hybrid DFT (HSE06) gives Al6Si5 (R-3c) (-2.4% biaxial strain in the (0001) plane, other dimensions held) a calculated lowest direct band-gap energy E_dir of 1.376 eV, a strain energy Es of 14.05 meV atom⁻¹ and an average in-plane stress (σxx + σyy)/2 (tensile > 0) of -5.120 GPa.
HISS+SOC gives Pb5CdS5Se (P3m1) (+2% uniaxial strain along [0001]) a calculated lowest direct band-gap energy E_dir of 0.814 eV.
HSE06@PBE gives NaNCO (R3m) (at 5 GPa) a calculated lowest direct band-gap energy E_dir of 6.312 eV.
GW (G₀W₀@r2SCAN) gives BaSbO3 (R-3) a calculated lowest direct band-gap energy E_dir of 2.957 eV. As measured, BaSbO3 (breathing-distorted cubic perovskite, Fm-3m) has a smallest direct gap of 2.54 eV (powder, 300 K, diffuse reflectance spectroscopy).
DD-r2SCANH predicts that LiSrP (P4/nmm) has a calculated lowest direct band-gap energy E_dir of 1.708 eV.
hybrid DFT (HSE06) predicts that Sn2Ga2Zn2Sb5P (C2) (remark: doubtful) has a calculated lowest direct band-gap energy E_dir of 0.333 eV.
DFT (LDA) gives ZnAlBO4 (I-4) (-0.8% biaxial strain in the (001) plane) a calculated lowest direct band-gap energy E_dir of 4.577 eV.
DFT (r2SCAN) gives Cu3TlO2 (P2) a calculated lowest direct band-gap energy E_dir of 0.319 eV.